NaLiH₄O₂BrI (No. 6), at a pressure of 2 GPa; hybrid DFT (HSE06); V/N: 14.7 Å^3/atom
HgMn₃Se₃Te (No. 156); DFT (r2SCAN) (remark: not the ground state); V/N: 28.1 Å^3/atom
PbHfO3 (R3m); DFT-PBEsol; V/N: 14.1 Å^3/atom [expt.: PbHfO3 (Pbam): volume 14.12 Å³/atom (diffraction)]
CaLa₂Pd₃ (No. 123); HISS; V/N: 24.4 Å^3/atom